Task: estimate the DD-RSH-CAM result for CaSnF₆ in P312.
Answer: theoretical band gap 12.80 eV

Q: What does DSH+SOC give for Pb₂Cd₂S₃Se in R3̄m (+3.6% shear strain between [1-100] and [0001])?
A: The theoretical band gap is 0.80 eV.

Q: What does DD-r²SCANH+SOC give for vacancy-ordered double perovskite Cs₂SnBr₆ in Fm3̄m?
A: The theoretical band gap is 3.75 eV.

Q: What does DFT (r2SCAN) give for Cu₃Ga₂Al in P4/mmm?
A: The theoretical band gap is 0.00 eV.

Q: What does SCAN+rVV10 give for RbK2CuSe2 in I4/mmm?
A: The theoretical band gap is 1.82 eV.

Task: estimate the hybrid DFT (HSE06) result for NaTl₃Br₄ in Cmmm (+3% uniaxial strain along [010]).
Answer: theoretical band gap 2.82 eV

Q: What does HSE12s give for CdPbF6 in R-3?
A: The theoretical band gap is 4.70 eV.

Q: What does hybrid DFT (HSE06) give for CuNb₅ in Cmmm?
A: The theoretical band gap is 0.00 eV.

Q: What does DFT (LDA) give for ordered TiTe₀.₇₅Se₀.₂₅ in C2 (on the lattice of Hf4Te3Se)?
A: The theoretical band gap is 0.00 eV.

Task: estimate the AM05 result for Ba₅In in P4/mmm.
Answer: theoretical band gap 0.00 eV

Q: What does MN12-SX give for AlBiCl₆ in P312?
A: The theoretical band gap is 4.67 eV.

Q: What does hybrid DFT (HSE06) give for Cs₂SeS₂ in Cmc2₁?
A: The theoretical band gap is 2.23 eV.

Task: estimate the hybrid DFT (HSE06) result for FePtRhGe in F4̄3m.
Answer: theoretical band gap 0.00 eV

Q: What does hybrid DFT (HSE06) give for La₂GaNiB₂N₂ in P4̄m2?
A: The theoretical band gap is 0.00 eV.

Task: estimate the DFT (r2SCAN) result for RbHCl2 in I4/mcm.
Answer: theoretical band gap 6.15 eV

Q: What does DFT (r2SCAN) give for Ir₇Rh in Fm3̄m?
A: The theoretical band gap is 0.00 eV.

Task: estimate the DD-r²SCANH result for Sr₅MgS₆ in C2/m.
Answer: theoretical band gap 4.34 eV

Task: estimate the hybrid DFT (HSE06) result for Cs₂HfBr₆ in R3̄m.
Answer: theoretical band gap 4.41 eV

Task: estimate the hybrid DFT (HSE06) result for CsRbV2N4 in F-43m.
Answer: theoretical band gap 1.31 eV

Task: estimate the TPSS result for CaScZn₄ in F4̄3m.
Answer: theoretical band gap 0.00 eV

Q: What does hybrid DFT (HSE06) give for LiSnBr₃ in P2₁/m (+2.25% shear strain between [100] and [010])?
A: The theoretical band gap is 3.28 eV.

Task: estimate the hybrid DFT (HSE06) result for SrBiS2Cl in C2/m (on the lattice of CaBiS2Cl).
Answer: theoretical band gap 2.76 eV

Q: What does optB86b-vdW give for FeCo₃Ni₂ in P2/m?
A: The theoretical band gap is 0.00 eV.

Task: estimate the HSE12 result for CdI2-type HfSe₂.
Answer: theoretical band gap 1.42 eV
Experimentally, it has a band gap of 1.1 eV.